- CdO (Fm-3m), (110) surface, 10.0 Å film: revPBE (remark: doubtful: it includes the strain energy of another functional's geometry) γ_surf 1.0 J m⁻² [measured: CdO (Fm-3m): mean surface energy 0.5 J/m² (rough surface enthalpy from heat of dissolution of powder, heat of solution calorimetry)]
- MgZnSe2 (P3m1), (11-20) surface, 6.1 Å film: PBE0@PBE theoretical energy band gap 4.2 eV
- CaAgP (No. 189): PBE lattice constant a 7.065 Å, unit-cell edge length c 4.200 Å, calculated density 4.910 g/cm^3, average nearest-neighbor distance ⟨dNN⟩ 2.767 Å, minimum interatomic distance 2.686 Å [measured: a = 7.043, c = 4.161 Å (hexagonal ordered-Fe2P type, 300 K, powder XRD)]
- WMoSi₄, thin film exposing the (100) face, about 8 Å thick ({001} on the underlying tetragonal axes), with As for the outermost Si: r²SCAN density of states within about 0.2 eV of the Fermi energy 0.710 states/eV per atom
- rock-salt titanium(IV) carbide, substitutional boron impurity at the carbon site, 1 in 27: PBE density of states within about 0.4 eV of the Fermi energy 0.170 states/eV per atom
- Hf5TiN6 (P4/mmm), Zr substituting for Hf (site 1 of 3), 20% Zr: r²SCAN (remark: doubtful) relative change in mean atomic volume 0.875 %
- ilmenite-type zinc tin trioxide(0001) (No. 148), 4.8 Å film: PBE conduction band minimum below the vacuum level 4.3 eV
- MgGa₃ (No. 194), neutral magnesium vacancy, 24-atom cell: SCAN (remark: doubtful) density of states within about 0.4 eV of the Fermi energy 0.393 states/eV per atom